Simulation summary

Formula	Space group	Case	experimental value	Theory	Remark	V/N [Å3/atom]
orthorhombic TaVO5	Pmn21	-	TaVO5 (Pnma): volume 16.19 Å³/atom (diffraction)	GGA-PBE	-	13.3
MgZnO2	Cm	at 12 GPa	-	GGA-PBEsol	-	10.9
monoclinic TaNbW2	Pm	-	-	GGA-PBE	-	17.0
orthorhombic PtNiGe2	Pmc21	(001) in-plane biaxial strain of -2.4%	-	PET-OMat-S (machine-learned potential)	-	15.0
cubic perovskite cesium lead trifluoride	-	-	volume 22.12 Å³/atom (diffraction)	LDA	-	20.8
orthorhombic PtAgPb	Imma	-	-	PET-OMAD-S (machine-learned potential)	doubtful: it relaxed to a cell whose proportions differ from the given one's by over 8%	19.7
rhombohedral InGaO3	R-3	[1-100] axis strained uniaxially by +0.5%	unstrained InGaO3 (P63/mmc): volume 11.42 Å³/atom (diffraction)	PET-OMat-S (machine-learned potential)	-	11.6
tetragonal MgSnZn2O4	P-42m	-	-	MACE-MPA-0+D3(BJ) (machine-learned potential)	-	13.7
rhombohedral Mg6ZnO7	R-3m	[11-20] axis strained uniaxially by +1%	-	r²SCAN	-	9.4
GeSnSe4	Imma	-	-	GGA-PBEsol	-	25.2
monoclinic Mg3Zn3Al4N8	C2	[010] axis strained uniaxially by +1.5%	-	MACE-MPA-0 (machine-learned potential)	-	11.5
zinc-blende gallium(III) arsenide	F-43m	-	volume 22.59 Å³/atom (diffraction)	LAK	-	23.9
rhombohedral CoCu2Al	R3m	-	-	PET-OMat-S (machine-learned potential)	-	12.3
Sr2ZrTiO6	Amm2	started as Amm2	-	rigid-ion Morse (force field)	doubtful	13.3
YGa2AlN4	P3m1	-	-	GGA-PBEsol	-	12.6
β-indium monoselenide	P63/mmc	(0001) in-plane biaxial strain of +1.6%	-	PBE+D3	-	31.0
SrAg2ZrSn2	R3m	+0.8% biaxial strain in the (0001) plane	-	MACE-MPA-0 (machine-learned potential)	-	26.2
monoclinic Pb5S4Se	C2/m	-	-	r²SCAN	-	27.2
rhombohedral In3Ga2AsSb4	R3m	(0001) in-plane biaxial strain of -1.6%	-	MACE-MPA-0 (machine-learned potential)	-	31.8
TiNbRu2	P4/mmm	-	-	GGA-PBE	-	15.3
hexagonal Cd2SeS	P63mc	-	-	GGA-PBEsol	-	26.5
orthorhombic Cs2Au2Br5F	Fmm2	-	-	PET-MAD-S 1.6 (machine-learned potential)	-	32.8
monoclinic W2GeSi3	Pm	[001] axis strained uniaxially by +1.5%	-	r²SCAN	-	14.0
monoclinic Ir2Ni2SiGe3	Pm	(001) in-plane biaxial strain of +1%	-	PET-OMAD-S (machine-learned potential)	-	14.0